With PBEsol, we obtain for Cu3Au-type PtNi₃ (keeping the PtCu₃ lattice) a compression modulus of 176 GPa.
With PBE, we obtain for monoclinic niobium titanium vanadium oxide (Nb₂TiVO₈) in Cm, #8 (uniaxial [001] strain of -0.75%) a net spin moment of 0.19 Bohr magnetons per atom.
With r²SCAN, we obtain for orthorhombic titanium niobium oxide (TiNbO₄) in Cmmm, #65 ((001)-plane biaxial strain: +3%) a volume of 11.5 Å^3/atom.
With r²SCAN, we obtain for spinel CdCr2S4 in Fd-3m (+1% biaxial strain in the (001) plane) a lowest q = 0 optical phonon frequency ν_opt (minus sign if imaginary) of 93.03 cm^-1.
Calculations on trigonal hafnium zirconium titanium nitride (HfZrTiN₃) in P3m1, #156 (uniaxial [112̄0] strain of +2.4%, laterally clamped) with AM05 yield a density of states within about 0.2 eV of the Fermi energy of 0.347 states/eV per atom.
With r²SCAN, we obtain for enargite Cu₃AsS₄ a calculated energy band gap of 0.21 eV. As measured, it has a band gap of 1.24 eV.
With r²SCAN, we obtain for a two-dimensional (2D) nanosheet of zirconium sulfide (ZrS₂) a calculated energy band gap of 1.58 eV.
With RPBE, we obtain for Co in Fm-3m a density of states within about 0.2 eV of the Fermi energy of 1.192 states/eV per atom, a Fermi-surface average of v_F of 3.683 10⁵ m/s, a spin polarization ratio near the Fermi energy of -74.38 % and a maximum atom-resolved spin moment of 1.694 μB. As measured, Co (cubic close-packed (fcc), nanocrystalline, Fm-3m) has an ordered moment of 1.8 μB (film, 21.6 nm, for Co, 300 K, SQUID magnetometry).
With PBE, we obtain for tetragonal TeSMo₂O₁₂ in I4mm, #107 (remark: doubtful) a harmonic mean of the directional hole effective masses of 2.023 m_e.
With PET-OMat-S (machine-learned potential), we obtain for cubic ordered Sn₀.₅Ge₀.₅ in F4̄3m, #216 (remark: without LO-TO splitting) a highest phonon wavenumber at q = 0 (without LO–TO splitting) of 221 cm^-1.
Calculations on cubic cesium indium molybdenum sulfide (CsInMoS₄) in F4̄3m, #216 with vdW-DF-cx yield a harmonic mean of the directional hole effective masses of 0.988 m_e.
With MACE-MPA-0 (machine-learned potential), we obtain for monoclinic chromium titanium vanadium carbide (CrTi₂VC₄) in C2/m, #12 ((100)-plane biaxial strain: +1.6%) an energy relative to the unstrained structure of 7.843 meV atom⁻¹ and a direction-averaged in-plane stress σ_ip (positive for tension) of 8.375 GPa.